First-principles data

| Compound | Space group | Case | Method | Remark | Result | observed |
|---|---|---|---|---|---|---|
| CuCrS2 | P6_3mc, hexagonal | - | HSE06, on the structure from r2SCAN+rVV10, of the electrons alone, at long wavelengths | - | refractive index 3.136; birefringence 0.176 | - |
| LiGaAlSiSb | R3m, rhombohedral | - | r2SCAN with the gap of HSE06, with independent particles | - | film's extinction coefficient k at 365 nm 2.28; film's refractive index n at 365 nm 4.74 | - |
| ordered Zr0.75Ti0.25O2 | I-42m, tetragonal | - | r²SCAN | - | static dielectric constant 38.4 | - |
| Sn2SbAs2 | R-3m, rhombohedral | - | r²SCAN | - | spin polarisation of the current, negative for the minority spin 0.00 %; lowest plasma frequency of any direction 7.53 eV; highest plasma frequency of any direction 8.38 eV; resistivity times mean free path 10.1 10⁻¹⁶ Ω m²; resistivity times mean free path, along the best axis 9.3 10⁻¹⁶ Ω m²; resistivity times mean free path, along the worst axis 10.5 10⁻¹⁶ Ω m² | - |
| LaAgO2 | R-3m, rhombohedral | - | r²SCAN | - | volume 19.4 Å³/atom | - |
| CuO | P6222 | - | r2SCAN+U | - | magnetic moment 0.00 μB/atom | - |
| Cu4CdZnO8 | I-4m2 | - | Boltzmann equation in r2SCAN | - | share of the lattice thermal conductivity that is tunnelling between modes at 300 K by the Boltzmann equation in r2SCAN 5.69 %; ratio of the best direction's lattice thermal conductivity to the worst's at 300 K by the Boltzmann equation in r2SCAN 16.23; lattice thermal conductivity in its worst direction at 300 K by the Boltzmann equation in r2SCAN 1.11 W/(m K); mean width of the phonons, as a share of their frequency, at 300 K by the Boltzmann equation in r2SCAN 1.69 %; mean lattice thermal conductivity at 300 K by the Boltzmann equation in r2SCAN 12.33 W/(m K) | - |
| Li3Ti2O5 | Immm, orthorhombic | - | r2SCAN+U | - | shear modulus 110 GPa; Young's modulus 265 GPa | - |
| CuBe2CoO4 | P-3m1 | temperature: 300, mass of: Co, mass: 27.0 | Boltzmann equation in r2SCAN+U, with Co's mass set to 27 | - | mean lattice thermal conductivity at 300 K by the Boltzmann equation in r2SCAN+U, with one element's mass changed 125.67 W/(m K); lattice thermal conductivity in its best direction at 300 K by the Boltzmann equation in r2SCAN+U, with one element's mass changed 158.42 W/(m K); lattice thermal conductivity in its worst direction at 300 K by the Boltzmann equation in r2SCAN+U, with one element's mass changed 60.18 W/(m K); ratio of the best direction's lattice thermal conductivity to the worst's at 300 K by the Boltzmann equation in r2SCAN+U, with one element's mass changed 2.63; mean lattice thermal conductivity with one isotope of each element at 300 K by the Boltzmann equation in r2SCAN+U, with one element's mass changed 128.51 W/(m K); mean width of the phonons, as a share of their frequency, at 300 K by the Boltzmann equation in r2SCAN+U, with one element's mass changed 0.45 % | - |
| Hf2Ti2Nb7Co | P4/mmm, tetragonal | - | r²SCAN | the magnetic order is undecided | magnetic moment 0.00 μB/atom | - |
| IrO2 | P42/mnm | - | the Boltzmann equation for a metal (r2SCAN, scaled by Ziman's formula, with PBEsol's spin-orbit correction) | - | phonon-limited resistivity at 77 K by Ziman's formula in r2SCAN, with any correction for spin-orbit coupling 0.74 μΩ cm | - |
| SnWMo2O8 | Cm | temperature: 300 | HSE06 | - | lattice thermal conductivity in its best direction at 300 K by the Boltzmann equation in HSE06 27.33 W/(m K); mean lattice thermal conductivity with one isotope of each element at 300 K by the Boltzmann equation in HSE06 24.42 W/(m K); share of the heat-carrying phonons' scattering that is by four-phonon collisions at 300 K by the Boltzmann equation in HSE06 1.5 %; free path beyond which half of the heat is carried at 300 K by the Boltzmann equation in HSE06 119.2 nm; lattice thermal conductivity along a at 300 K by the Boltzmann equation in HSE06 27.28 W/(m K); lattice thermal conductivity along b at 300 K by the Boltzmann equation in HSE06 26.56 W/(m K) | - |
| NiPt(CN)6 | Fm-3m | - | r²SCAN | - | volume 20.1 Å³/atom | - |
| CaCrP2O7 | P-1, triclinic | - | r2SCAN+U | the crystal is unstable | energy given off in reacting with ice 0.57 eV per molecule | - |
| CuPdO2 | Pmna, orthorhombic | - | r2SCAN+U, from the elastic constants | - | longitudinal sound speed of a polycrystal 5.62 km/s; shear sound speed of a polycrystal 2.39 km/s; Debye temperature from the elastic constants 338 K | - |
| ZrNb2 | Fd-3m, cubic | - | r2SCAN+D4 | - | density 7.65 g/cm³; energy above competing phases 61 meV/atom; states at Fermi level 1.83 per eV per atom | - |
| rock-salt SrTe | Fm-3m | - | derived from AMSET without the carriers' screening of phonons (r2SCAN's bands fitted to HSE06's, with spin-orbit coupling), and from the phonons' Boltzmann equation (r2SCAN+rVV10) | - | peak figure of merit with electrons at 900 K for the lattice scaled from 300 K 0.31 | - |
| HgS | Pnma | - | r2SCAN+D4 | - | volume 24.9 Å³/atom | HgS (F-43m): volume 25.05 Å³/atom (diffraction) |
| Mg3B6C | P6/m, hexagonal | - | r²SCAN | - | volume 9.5 Å³/atom | - |
| ceria (CeO2) | Fm-3m, cubic | - | HSE06 | - | theoretical band gap 3.52 eV | band gap 3.2 eV (approximate value) |
| KCuTe | P6_3/mmc, hexagonal | - | HSE06 | - | theoretical least direct gap 1.75 eV | - |
| NF3(1 0 0) | P2_13, cubic | - | r2SCAN+rVV10 | - | surface energy 0.06 J/m2 | - |
| K2InGaS4 | C2/c, monoclinic | - | r²SCAN | - | bulk modulus 30 GPa | - |
| Ge4Se3S | P-1 | - | r2SCAN+rVV10 | - | formation energy -0.23 eV/atom | - |